Calculated properties

orthorhombic cesium rhenium oxide (Cs3ReO4) (Imm2) by HSEsol (remark: doubtful) → calculated widest band gap in the vicinity of the Fermi level 2.978 eV
tetragonal gallium telluride (Ga2Te5) (I4/m), tin on the tellurium site (4-fold site), 1 in 20 by mBEEF → calculated widest band gap in the vicinity of the Fermi level 1.121 eV, calculated ε(lowest unoccupied) − ε(highest occupied) 1.121 eV [experimental value: Ga2Te5 (I4/m): smallest direct gap 1.36 eV (film, optical absorption corrected for scattering)]
HfSeTe, neutral Hf vacancy (next to 4 Se and 2 Te) in a sheet, 27-atom cell by HSE12s → calculated widest band gap in the vicinity of the Fermi level 1.184 eV, calculated ε(lowest unoccupied) − ε(highest occupied) 1.184 eV
AgAuCl4, neutral Cl vacancy (1-fold site) in a sheet, 36-atom cell by r²SCAN+D3(BJ)-ATM → calculated widest band gap in the vicinity of the Fermi level 0.891 eV, calculated ε(lowest unoccupied) − ε(highest occupied) 0.891 eV
Cd2HgZnSe4 (Amm2), neutral Hg vacancy, 32-atom cell by HISS (remark: doubtful: the cells may be in different spin or electronic states, so their differences needn't come from the stated change) → calculated widest band gap in the vicinity of the Fermi level 1.162 eV
monoclinic potassium thallium indium oxide (K2TlInO4) (P2/m), gallium on the indium site, 1 in 4 by PBEsol → calculated widest band gap in the vicinity of the Fermi level 1.285 eV, calculated ε(lowest unoccupied) − ε(highest occupied) 1.285 eV
monoclinic silver manganese bromide (AgMnBr3) (C2/m), neutral bromine vacancy defect (site 2 of 2), 30-atom cell by HSE06 → calculated widest band gap in the vicinity of the Fermi level 1.983 eV, calculated ε(lowest unoccupied) − ε(highest occupied) 0.638 eV, net μ_spin per cell 29 μB, max. atomic spin moment m_s 4.551 μB
orthorhombic Ga3AlP3As (Pmm2), indium on the gallium site (site 3 of 3), 1 in 12 by HSE06 → calculated widest band gap in the vicinity of the Fermi level 2.042 eV, calculated ε(lowest unoccupied) − ε(highest occupied) 2.042 eV
monoclinic yttrium manganese nickel oxide (Y2MnNiO6) (C2/m), neutral manganese-on-yttrium antisite, 40-atom cell by r²SCAN+rVV10 → calculated widest band gap in the vicinity of the Fermi level 1.182 eV, calculated ε(lowest unoccupied) − ε(highest occupied) 1.182 eV [experimental value: Y2MnNiO6 (P21/c): optical gap 1.68 eV (assuming direct allowed transitions, at an unstated temperature, from a Tauc plot of absorption, on a polycrystal with some impurity phases)]
triclinic Ga3Al3PAs5 (P1) by MS1 → calculated widest band gap in the vicinity of the Fermi level 1.531 eV, calculated ε(lowest unoccupied) − ε(highest occupied) 1.531 eV
triclinic P2S7 (P-1), neutral sulfur vacancy defect (site 1 of 7), 36-atom cell by HSE06+D3 → calculated widest band gap in the vicinity of the Fermi level 2.728 eV, calculated ε(lowest unoccupied) − ε(highest occupied) 2.728 eV
orthorhombic scandium indium nitride (Sc4In3N7) (Immm) by HSE06 → calculated widest band gap in the vicinity of the Fermi level 2.591 eV, calculated ε(lowest unoccupied) − ε(highest occupied) 2.591 eV